First-principles data

Q: What does PBE+U give for Li4TiVO6 (C2/c)?
A: The largest spin moment on one atom is 0.980 μB.

Task: estimate the PBE+U result for CsCoV2O7 (P2/c).
Answer: largest spin moment on one atom 0.000 μB

Task: estimate the DFT (PBEsol) result for CrFe3O6 (R3) (+2% biaxial strain in the (0001) plane).
Answer: largest spin moment on one atom 3.677 μB

Task: estimate the LAK result for FeNiF4 (Cmmm).
Answer: largest spin moment on one atom 3.761 μB

Task: estimate the DFT (r2SCAN) result for TlV3O2F6 (P21/c).
Answer: largest spin moment on one atom 1.950 μB

Task: estimate the hybrid DFT (HSE06) result for CrTi3ZrN5 (I4mm).
Answer: largest spin moment on one atom 2.415 μB

Task: estimate the PBE+U result for SrCr4O7 (C2/c).
Answer: largest spin moment on one atom 2.970 μB

Task: estimate the revTPSS result for lead iron tantalate (Pb2FeTaO6) (Fm-3m) (moments aligned ferromagnetically).
Answer: largest spin moment on one atom 4.043 μB
In experiments on Pb2FeTaO6 (alloy, R3m), the ordered moment is 3.08 μB (for Fe, 10 K, neutron powder diffraction).